Calculated properties

* ScCrB4 (Cmmm, no. 65): PBE maximum local moment m_max 0.80 μB, μ_0M_s 0.00 T, magnitude of the spin polarisation P at the Fermi energy 0.0 %, ferromagnetic stabilization energy relative to the lowest competing magnetic order -36 meV per magnetic atom
* KCoCrF6 (F-43m, no. 216): r2SCAN+U maximum local moment m_max 2.65 μB, μ_0M_s 0.57 T, ferromagnetic stabilization energy relative to the lowest competing magnetic order 9 meV per magnetic atom
* Ca2IrN2 (I4/mmm, no. 139): r2SCAN maximum local moment m_max 0.17 μB, magnitude of the spin polarisation P at the Fermi energy 1 %
* Gd2CO (R-3m, no. 166): PBE maximum local moment m_max 6.86 μB, μ_0M_s 2.53 T, magnitude of the spin polarisation P at the Fermi energy 84 %, ferromagnetic stabilization energy relative to the lowest competing magnetic order 1 meV per magnetic atom
* Fe3Ni (Fm-3m, no. 225): PBE maximum local moment m_max 2.74 μB, μ_0M_s 2.16 T, magnitude of the spin polarisation P at the Fermi energy 70 %, ferromagnetic stabilization energy relative to the lowest competing magnetic order 106 meV per magnetic atom
* LiAl2Cr3O8 (R3m, no. 160): r2SCAN+U maximum local moment m_max 2.38 μB, μ_0M_s 0.00 T, ferromagnetic stabilization energy relative to the lowest competing magnetic order -40 meV per magnetic atom
* LiCrO2 (Cmc21, no. 36): r2SCAN+U maximum local moment m_max 2.41 μB, μ_0M_s 0.00 T, ferromagnetic stabilization energy relative to the lowest competing magnetic order -48 meV per magnetic atom; vs experimental value: LiCrO2 (R-3m): ordered moment 2.68 μB (for Cr, give or take 0.13)
* Cr2F5 (C2/m): r2SCAN+U maximum local moment m_max 2.93 μB, μ_0M_s 0.00 T, ferromagnetic stabilization energy relative to the lowest competing magnetic order -57 meV per magnetic atom; vs experimental value: Cr2F5 (C2/c): ordered moment 3.59 μB (for Cr, the larger of two sites', assigned to Cr²⁺, at 2 K, by neutron diffraction, on a powder)